Simulation summary

Q: What does Tersoff (force field) give for GeSi3 [R3m, No. 160] (1.5 GPa)?
A: The mean atomic volume is 20.3 Å^3/atom.

Q: What does DFT (LDA) give for Ni3Sn2Bi2 [Cm, No. 8] ((010) plane strained biaxially by -1%)?
A: The mean atomic volume is 18.2 Å^3/atom.

Q: What does DFT (PBE) give for Si2N2O [Cmc21] (+1% uniaxial strain along [001], other dimensions held)?
A: The total (electronic + ionic) dielectric constant is 6.3.
In experiments on Si2N2O (Cmc21), the static permittivity is 6.1 (ceramic, sintered with lithium oxide additive).

Q: What does DFT (PBE) give for MgCd3Zn2S6 [P3m1, No. 156]?
A: The mean atomic volume is 23.5 Å^3/atom.

Task: estimate the DFT (r2SCAN) result for TiO2 [P3221, No. 154] (remark: doubtful: it includes the strain energy of another functional's geometry).
Answer: formation energy per atom -3.19 eV atom⁻¹
When TiO2 (rutile, P42/mnm) is measured, the formation enthalpy is -220.1 kcal/mol.

Task: estimate the DFT (PBEsol) result for Mg2ZnO3 [P-3m1] (+1% biaxial strain in the (11-20) plane, other dimensions held) (remark: without LO-TO splitting).
Answer: highest Γ-point phonon frequency 602 cm-1

Q: What does DFT (LDA) give for ZrTiSe4 [R-3m, No. 166]?
A: The N(E) within ~0.2 eV of E_F is 0.543 states/eV per atom.

Task: estimate the PET-OMat-S (machine-learned potential) result for In4Al2P3As3 [Cm, No. 8].
Answer: K_0 59 GPa

Q: What does EAM (force field) give for Ni [I4/mmm, No. 139]?
A: The mean atomic volume is 11.2 Å^3/atom.
In experiments on Ni (Fm-3m), the volume is 10.94 Å³/atom (293 K, diffraction).

Task: estimate the rev-vdW-DF2 result for H [Cmmm, No. 65] (remark: doubtful).
Answer: mean atomic volume 14.1 Å^3/atom

Q: What does DFT (PBEsol) give for HfCrNO [R3m, No. 160]?
A: The mean atomic volume is 10.2 Å^3/atom.

Q: What does optB86b-vdW give for Ti3W3Al2C4 [P3m1, No. 156]?
A: The formation energy per atom is -0.55 eV atom⁻¹.